DFT (r2SCAN) predicts that Cd3HgS3Te (R3m) has an atomic volume of 27.8 Å3/atom.
hybrid DFT (HSE06) gives TiCrSi3C5 (No. 156) (biaxial ε∥ = +0.5%, (0001) plane) an atomic volume of 11.1 Å3/atom.
DFT (r2SCAN) gives CsRbPb2Cl6 (Pmn21) an atomic volume of 32.6 Å3/atom.
DFT-PBEsol gives Cr3C (No. 71) an atomic volume of 10.0 Å3/atom.
GAM gives InGa3P3Sb (R3m) (+1% biaxial strain in the (0001) plane) an atomic volume of 25.1 Å3/atom.
SevenNet-0 (machine-learned potential) gives YbCs2Cl4 (No. 139) (under 1.5 GPa) an atomic volume of 34.1 Å3/atom.
mBEEF predicts that TiLiNaF6 (No. 149) has an atomic volume of 11.4 Å3/atom.
DFT (r2SCAN) predicts that GaAlCuS3Br (No. 8) has an atomic volume of 21.6 Å3/atom.
hybrid DFT (HSE06) gives BiCs2Rb (No. 225) an atomic volume of 50.9 Å3/atom.
DFT-PBEsol predicts that SnScBa2O6 (No. 225) has an atomic volume of 14.2 Å3/atom.
r2SCAN+SOC predicts that SnGaAg2Ba (No. 44) has an atomic volume of 25.1 Å3/atom.
hybrid DFT (HSE06) gives Ta2HfN (No. 129) an atomic volume of 15.1 Å3/atom.
SOGGA gives AuPtAg10 (No. 69) (biaxial ε∥ = +1.5%, (100) plane) an atomic volume of 16.5 Å3/atom.
optB88-vdW predicts that TiIrPtNi (Pmmm) has an atomic volume of 14.0 Å3/atom.
PET-OMat-S (machine-learned potential) gives Na2InPS4 (I-42m) an atomic volume of 25.5 Å3/atom.
OFR2 gives beta-ZrSi (biaxial ε∥ = +2%, (010) plane) an atomic volume of 17.9 Å3/atom. As measured, unstrained ZrSi (Cmcm) has a volume of 17.49 Å³/atom (diffraction).
MACE-MPA-0 (machine-learned potential) predicts that Sn4AgPd (No. 123) has an atomic volume of 25.1 Å3/atom.
PET-OMat-S (machine-learned potential) gives InAg2 (No. 227) an atomic volume of 20.7 Å3/atom.
MACE-MPA-0 (machine-learned potential) predicts that TiBa3S4O (No. 160) has an atomic volume of 30.1 Å3/atom.
r2SCAN+rVV10 predicts that CuAgCoTi (No. 99) (under 2 GPa) has an atomic volume of 13.4 Å3/atom.
optB88-vdW gives Bi2O2Se (No. 139) an atomic volume of 19.3 Å3/atom. As measured, it has a volume of 18.49 Å³/atom (diffraction).
DFT-PBEsol gives ordered In0.25Ga0.75P0.25Sb0.75 (No. 156) an atomic volume of 27.8 Å3/atom.
SevenNet-0 (machine-learned potential) gives FeInBaF6 (No. 156) an atomic volume of 15.8 Å3/atom.
DFT (r2SCAN) predicts that ordered Mg0.5Zn0.5Cu (No. 123) has an atomic volume of 13.6 Å3/atom.
DFT-PBEsol predicts that TiV2Si2 (P4/mbm) has an atomic volume of 13.4 Å3/atom.
PET-MAD-S 1.6 (machine-learned potential) predicts that RaAu2I6 (I4/mmm) has an atomic volume of 38.7 Å3/atom.
DFT (r2SCAN) predicts that tetragonal HfO2 has an atomic volume of 11.1 Å3/atom. Measurements on HfO2 (P21/c) find a volume of 11.53 Å³/atom (diffraction).
AM05 gives WAl (I41/amd) an atomic volume of 14.8 Å3/atom.
rSCAN predicts that GaCoRuTi (No. 216) (under 4 GPa) has an atomic volume of 12.8 Å3/atom.
DFT (LDA) gives P2O3 (No. 160) an atomic volume of 16.1 Å3/atom. Experimentally, P2O3 (P21/m) has a volume of 16.60 Å³/atom (diffraction).
DFT (r2SCAN) gives AlAgS2 (No. 166) (uniaxial strain ε = -3.6% along [1-100]) an atomic volume of 19.1 Å3/atom. Experimentally, unstrained AlAgS2 (P3m1) has a volume of 18.14 Å³/atom (diffraction).
DFT (r2SCAN) predicts that Sn2Ir (No. 225) has an atomic volume of 21.5 Å3/atom. When it is measured, the volume is 21.22 Å³/atom (diffraction).